| Formula | Symmetry | Theory | Remark | Volume per atom [Å³/atom] | experiment |
|---|---|---|---|---|---|
| ordered Sn$_{0.125}$Si$_{0.875}$ | R3 | SevenNet-0 (machine-learned potential) | - | 20.2 | - |
| Rb$_{4}$HCl$_{3}$ | P4/mmm | DFT-PBEsol | - | 33.4 | - |
| ordered AlAs$_{0.5}$Sb$_{0.5}$ | R3m | PET-OMAD-S (machine-learned potential) | - | 25.9 | - |
| CsTlP$_{2}$S$_{6}$ | Imm2 | PET-OMat-S (machine-learned potential) | doubtful: it relaxed to a cell whose proportions differ from the given one's by over 8% | 31.9 | - |
| O1-cobalt(IV) oxide | - | vdW-DF-cx | - | 9.4 | CoO2 (Cm): volume 10.12 Å³/atom (diffraction) |
| rhombohedral CrCl3 | R-3 | r2SCAN+rVV10 | - | 22.1 | CrCl3 (P3212): volume 22.60 Å³/atom (diffraction) |
| zircon-type bismuth vanadium tetraoxide | - | DFT-PBEsol | - | 14.3 | volume 14.63 Å³/atom (diffraction) |
| ordered Sn$_{0.5}$Ge$_{0.5}$Sb$_{2}$Te$_{4}$ | Cm | PET-MAD-S 1.6+D3(BJ) (machine-learned potential) | - | 31.9 | - |
| CaMoS2Cl | I-4m2 | PET-OMat-S (machine-learned potential) | - | 24.6 | - |
| Pb6SeS2Te3 | Cm | DFT-r2SCAN | - | 31.4 | - |
| ordered Ga$_{0.4}$Al$_{0.6}$Sb | Cm | PET-MAD-S 1.6 (machine-learned potential) | - | 29.3 | - |
| Mg$_{4}$SO$_{3}$ | Pm-3m | PET-OMat-S (machine-learned potential) | - | 12.0 | - |
| Fe | Fm-3m | vdW-DF-cx | doubtful | 10.0 | volume 11.58 Å³/atom (diffraction) |
| L12 AlFe$_{3}$ | - | MEAM (force field) | - | 12.3 | - |
| TiSn$_{2}$S$_{6}$ | C2/m | PET-MAD-S 1.6+D3(BJ) (machine-learned potential) | - | 21.8 | - |
| Ba$_{2}$CaTa$_{3}$O$_{9}$ | P-3m1 | SevenNet-l3i5 (machine-learned potential) | - | 13.8 | - |
| CdScInO$_{4}$ | R3m | SevenNet-l3i5 (machine-learned potential) | - | 14.2 | - |
| MgCdZnO3 | Cm | SevenNet-0 (machine-learned potential) | - | 13.7 | - |
| RbLuSe$_{2}$ | R-3m | PBE+D3(BJ) | - | 28.9 | volume 29.06 Å³/atom (153 K, diffraction) |
| ordered Hf$_{0.25}$Zr$_{0.75}$NbN$_{2}$ | P-6m2 | DFT-r2SCAN | - | 11.2 | - |
| ordered Cs$_{2}$Te$_{2.5}$Se$_{0.5}$ | Cm | DFT-PBE | - | 47.2 | - |
| InSbTe$_{3}$ | C2/m | PBE+D3(BJ) | - | 30.8 | - |
| GeBi2Te4 | R-3m | r2SCAN+rVV10 | - | 32.5 | volume 29.61 Å³/atom (diffraction) |
| silicon(IV) oxide (SiO$_{2}$) | Pna2$_{1}$ | DFT-PBEsol | - | 15.1 | SiO2 (P3221): volume 12.54 Å³/atom (diffraction) |